{"compound": "ZrO2", "space_group": "#62", "method": "r²SCAN", "remark": "without LO-TO splitting", "highest zone-center phonon frequency [cm⁻¹]": 710, "measured": "ZrO2 (monoclinic, P21/c): highest zone-centre phonon = 753 cm⁻¹ (powder, Raman spectroscopy)"}
{"compound": "BiCrO4F", "space_group": "#12", "method": "r²SCAN", "strongest infrared line [cm-1]": 794, "strongest infrared line's intensity [km/mol]": 2136, "total infrared intensity [km/mol]": 7250, "highest polar longitudinal frequency [cm-1]": 1043}